Ba2SrNb2O8 in R-3m, No. 166
functional: DFT-r2SCAN
calculated band gap: 5.08 eV

Sn2Pt2SSe7 in Cm, No. 8, 2D sheet, layer count 1
functional: HSE03
calculated band gap: 1.47 eV

BiSb5Se6Te3 in Cm, sheet, 1 layer
functional: rMS-RPBEl
calculated band gap: 0.84 eV

Sc2RhGeSi(010) surface in C2/m, No. 12, 8.0 Å thick
functional: DFT-PBEsol
calculated band gap: 0.00 eV

RbAgS3, (001)-oriented film, ≈10-Å-thick layer with the outermost S substituted by Te, indices in the ordered crystal's lattice basis
functional: DFT-HSE06
calculated band gap: 2.23 eV

CaGe3 in I4/mmm, (101) surface, 12.6 Å film
functional: DFT-HSE06
calculated band gap: 0.00 eV
experimental value: bulk CaGe3 (I4/mmm): band gap = 0 eV (a metal, no gap)

MgTiNi2Bi2 in I-42d, No. 122
functional: DFT-HSE06
calculated band gap: 0.45 eV

Ta2CN in Cmc21, (110) surface, 8.2 Å film
functional: mBEEF
calculated band gap: 0.00 eV